According to rVV10, Y2H2SeS3 [Pm] has a computed smallest direct gap of 2.167 eV.

At the hybrid DFT (HSE06) level, ordered Al0.25Ga0.75Sb0.25As0.75 [Pm] shows a computed smallest direct gap of 0.890 eV and a hole mass (harmonic mean over directions) of 0.165 m_e.

In the lab, unstrained MoCaO4 (I41/a) shows a band gap of 3.87 eV (powder, optical band gap). At the hybrid DFT (HSE06) level, scheelite-type MoCaO4 [I41/a] (+1% (110) biaxial strain) shows a computed smallest direct gap of 4.839 eV.

At the DFT (PBEsol) level, Sn2MgS2Se [Immm] (using the MgPb2S2Se cell parameters) (remark: doubtful: the gap is so narrow that the bands may be crossed or inverted) shows a computed smallest direct gap of 0.791 eV.

At the hybrid DFT (HSE06) level, MgCd2Be2Te5 [I-4m2] (+3.38% shear strain between [001] and [110]) shows a computed smallest direct gap of 2.423 eV.

According to DFT (PBEsol), TlCs4F5 [I4] has a computed smallest direct gap of 4.702 eV.

At the DFT (r2SCAN) level, ordered SrS0.5Se0.5 [R3m] shows a computed smallest direct gap of 3.189 eV.

At the hybrid DFT (HSE06) level, rhombohedral BiBaO3 (uniaxial [0001] strain of +1.6%) shows a computed smallest direct gap of 2.077 eV, an energy relative to the unstrained cell of 1.679 meV/atom and a uniaxial stress, positive in tension of 2.024 GPa.